Calculated properties

Crystal & Space group & Functional & Volume [Å³/atom] & expt. \\
\hline
Cr2TeSe & P4/mmm & r2SCAN & 21 & - \\
LaIrAs & I41md & r2SCAN & 22 & - \\
BiPd$_2$Sc & Fm$\bar{3}$m, No. 225 & r2SCAN & 19 & - \\
V3Zn2Ga2Al5 & P4mm & r2SCAN & 14 & - \\
CsAuI$_4$O$_{12}$ & I$\bar{4}$, No. 82 & r2SCAN & 20 & CsAuI4O12 (C2): volume 17.16 Å³/atom (293 K, diffraction) \\
SnZnP$_{14}$ & Pnma, No. 62 & r2SCAN & 21 & - \\
AgMg2InTe4 & Pc & r2SCAN & 34 & - \\
Hf2MoPd & Fm-3m & r²SCAN+rVV10 & 18 & - \\